Calculated properties

Calculations on In2 Lu1 O6 Sc1 (space group P-3m1, #164) with MACE-MPA-0 (machine-learned potential) yield a cell volume per atom of 13.7 A^3/atom.

Calculations on Hf2 S4 Se2 Zr1 (space group P3m1, #156) with r2SCAN+rVV10 yield a theoretical Eg of 0.71 eV.

With DFT (PBEsol), we obtain for Ge1 O8 Si2 Sn1 (space group Immm, #71) (+2% strain along the [100] axis, no transverse cell relaxation) a theoretical Eg of 2.15 eV.

With PET-MAD-S 1.6+D3(BJ) (machine-learned potential), we obtain for rock-salt ZnO (space group Fm-3m) (+1% biaxial strain in the (001) plane, other dimensions held) (remark: without LO-TO splitting) a maximum zone-center phonon frequency (no LO-TO splitting) of 270 cm⁻¹. When ZnO (P63mc) is measured, the highest zone-centre phonon is 552 cm⁻¹ (the silent B1 mode, at 10 K, by inelastic neutron scattering, on a single crystal).

With DFT (PBE), we obtain for Ba2 Mo1 O8 Ru1 Sr2 (space group Amm2, #38) a cell volume per atom of 14.9 A^3/atom.

Calculations on Hf1 S2 Se6 Sn3 (space group P3m1, #156) with SevenNet-l3i5+D3(BJ) (machine-learned potential) yield an E_f of -0.67 eV atom⁻¹.

With BLYP, we obtain for antiperovskite Sc3BIn (space group Pm-3m, #221) a theoretical Eg of 0.00 eV.

Calculations on Cd1 Ni1 O6 Ti2 (space group R3, #146) with CHGNet 0.3.0 (machine-learned potential) yield a cell volume per atom of 11.2 A^3/atom.

With DFT (PBE), we obtain for Ge1 N8 Si5 (space group R-3m, #166) (+0.8% (0001) biaxial strain) a cell volume per atom of 8.9 A^3/atom.

With r2SCAN meta-GGA, we obtain for Ge1 Pb3 Sn2 (space group Imm2, #44) a cell volume per atom of 36.3 A^3/atom.

With DFT (PBEsol), we obtain for NiAs-type cobalt arsenide an E_f of -0.32 eV atom⁻¹. Experiment gives CoAs (Pnma) a formation enthalpy of -56.9 kJ/mol, or -0.295 eV/atom.

With DFT (PBE), we obtain for As1 Ba2 Bi1 Zn1 (space group Ima2, #46) a cell volume per atom of 34.9 A^3/atom.

Calculations on Al1 N2 Sc1 (space group R-3m, #166) (keeping the InAlN2 lattice) with DFT (PBEsol) yield a lowest optical phonon frequency at Γ (imaginary shown as negative) of 169.5 cm⁻¹, a mean high-frequency relative permittivity of 8.245, an orientationally averaged refractive index in the long-wavelength limit of 2.871 and a birefringence (ne − no) of -0.004.

Calculations on C2 Cr1 Ti1 (space group R-3m, #166) (+0.75% (11-20) biaxial strain) with DFT (PBEsol) yield a theoretical Eg of 0.00 eV.

Calculations on Ge1 W1 (space group P-6m2, #187) with DFT (PBE) yield a cell volume per atom of 16.1 A^3/atom.

Calculations on As1 Ca3 N1 (space group Pm-3m, #221) (keeping the Ca3NP lattice) with DFT-LDA yield a lowest optical phonon frequency at Γ (imaginary shown as negative) of 99.16 cm⁻¹.

Calculations on CsCdF3 (space group Pm-3m) (on the lattice of CsMgF3) with DFT (PBEsol) yield a lowest optical phonon frequency at Γ (imaginary shown as negative) of 31.89 cm⁻¹, a mean high-frequency relative permittivity of 2.898, an orientationally averaged refractive index in the long-wavelength limit of 1.702 and a birefringence (ne − no) of 0.000.

Calculations on Nb2 O10 P1 Ta1 (space group Pm, #6) with optB86b-vdW (remark: doubtful: it includes the strain energy of another functional's geometry) yield an E_f of -2.56 eV atom⁻¹.

With DFT (PBE), we obtain for Cu3Au-type TiZn3 a lattice parameter a of 3.924 Å, a calculated density of 6.708 g/cc and a mean distance to the closest neighbouring atom of 2.774 Å. In the lab, TiZn3 (Pm-3m) shows a = 3.932 Å (Cu3Au type (L1_2), X-ray diffraction).

With Stillinger-Weber (force field), we obtain for Hg6 Se1 Te6 Zn1 (space group R3m, #160) a C44 of 14.35 GPa.

Calculations on Sc2O3 (space group R3m) with GW (G0W0@PBE) yield a theoretical minimum direct band gap of 5.475 eV. Experimentally, Sc2O3 (cubic, Ia-3) has a band gap of 6.0 eV.

With DFT (PBE), we obtain for Mg2 Sc1 Ta1 (space group Pmm2, #25) (+2.4% (001) biaxial strain) an average DOS within approximately ±0.2 eV of the Fermi level of 0.911 states/eV per atom.

With DFT (PBE), we obtain for MnRuPt3Ni3 (space group P4mm) (+3% biaxial strain in the (001) plane, other dimensions held) a magnetic moment of 1.06 μB/atom.

With SevenNet-0 (machine-learned potential), we obtain for Fe4 Mn1 Ni11 (space group Cm, #8) an E_f of -0.03 eV atom⁻¹.

Calculations on Hg1 Pb5 S3 Te3 (space group P3m1, #156) with DFT-LDA yield a cell volume per atom of 35.8 A^3/atom.

With vdW-DF-cx, we obtain for Mo1 Nb1 (space group Pm-3m, #221) a cell volume per atom of 16.5 A^3/atom.

Calculations on Al1 Ga2 N4 Sc1 (space group Pm, #6) with PET-OMAD-S+D3(BJ) (machine-learned potential) yield a cell volume per atom of 11.6 A^3/atom.

With DFT (PBEsol), we obtain for NbTi3O8 (space group Immm) a cell volume per atom of 10.7 A^3/atom.

Calculations on AlB2-type yttrium diboride (space group P6/mmm, #191) with r2SCAN meta-GGA yield a lowest optical phonon frequency at Γ (imaginary shown as negative) of 351.4 cm⁻¹.

Calculations on Nb1 S1 Se7 W3 (space group P3m1, #156) with PBE+D3(BJ) yield an E_f of -0.66 eV atom⁻¹.

Calculations on Hf1 O5 W1 (space group Pm, #6) with DFT (PBEsol) yield a cell volume per atom of 12.8 A^3/atom.

Calculations on TaNbCN (space group P4/mmm) (+2.4% biaxial strain in the (001) plane) with r2SCAN meta-GGA yield a cell volume per atom of 11.4 A^3/atom.